Heusler Zr2TiAl: calculated and measured properties

Lattice constant a: calculated: DFT (r2SCAN) 6.855 Å; DFT (PBEsol) 6.748 Å | lab: 6.842 Å